Calculated properties

| formula | space group | theory | heat of formation [eV per atom] | observed |
|---|---|---|---|---|
| stannite-type Cu₂ZnSiTe₄ | - | DFT-HSE06 | -0.31 | - |
| Zn2GeS4 | I-42m | DFT-r2SCAN | -0.72 | - |
| Al1 Sn1 V4 | Cmmm | DFT-r2SCAN | -0.20 | - |
| Bi2 S2 Se1 | R3̄m | r2SCAN+D4 | -0.41 | - |
| Ge4 Hf3 Sc2 | Pnma | DFT-r2SCAN | -0.82 | - |
| antiperovskite manganese nickel nitride | - | DFT-r2SCAN | -0.36 | - |
| Pt1 Si1 Sr1 | P6̄m2 | DFT-r2SCAN | -0.96 | - |
| Au2 Cu1 La2 | Immm | DFT-r2SCAN | -0.61 | - |
| LaNiI | P-3m1 | r2SCAN+rVV10 | -0.96 | - |
| Fe2 Ge3 Mn1 | Cmmm | DFT-r2SCAN | -0.04 | - |
| S2 Se1 Zr2 | C2/m | DFT-PBEsol | -1.63 | - |
| Ba4 O26 Ti11 | P1 | r2SCANh | -3.40 | - |
| Mo1 Nb3 | Fm3̄m | DFT-r2SCAN | -0.06 | - |
| Ga1 Ho3 S6 | Cmc2₁ | r2SCAN+rVV10 | -2.03 | - |
| ZnGa2GeN4 | I-42m | r2SCAN+rVV10 | -0.53 | - |
| SrRuO4 | I41/a | r2SCAN+U | -1.70 | - |
| Cr1 Mn1 O8 P2 | P2₁/m | r2SCAN+U | -2.38 | - |
| La1 Rh3 Sb2 | Pnma | DFT-r2SCAN | -0.73 | - |
| rock salt erbium arsenide | - | DFT-r2SCAN | -1.80 | formation enthalpy = -75.6 kcal/mol, or -1.64 eV/atom (NaCl structure) |
| Cr4 Si5 Zr2 | Ibam | DFT-r2SCAN | -0.48 | - |
| Cu2 Mo1 O5 | C2/m | r2SCAN+rVV10 | -1.42 | - |
| Cs1 O6 Te2 | R3̄m | DFT-HSE06 | -1.13 | - |
| Bi2 Ca3 O1 | Pbam | DFT-r2SCAN | -1.59 | - |
| AgAlSnS4 | Imma | r2SCAN+rVV10 | -0.73 | - |
| dysprosium aluminate perovskite | - | DFT-r2SCAN | -3.67 | formation enthalpy = -3.72 eV/atom (perovskite, 298 K) |
| As1 In1 Te3 | R3m | r2SCAN+rVV10 | -0.15 | - |
| chalcopyrite TlAgSe₂ | I4̄2d | r2SCAN+rVV10 | -0.21 | - |
| ferric arsenate | Imma | r2SCAN+U | -1.53 | FeAsO4 (P21/c): formation enthalpy = -899 kJ/mol (298.15 K, calorimetry) |
| HgInPSe | R3m | DFT-r2SCAN | -0.33 | - |
| Al1 Ba3 Sb3 | Cmce | r2SCAN+rVV10 | -1.14 | - |
| Mg1 Na1 O6 Sc1 W1 | P2₁ | DFT-r2SCAN | -2.86 | - |
| Ga1 Lu1 O3 | P6₃cm | DFT-r2SCAN | -2.97 | - |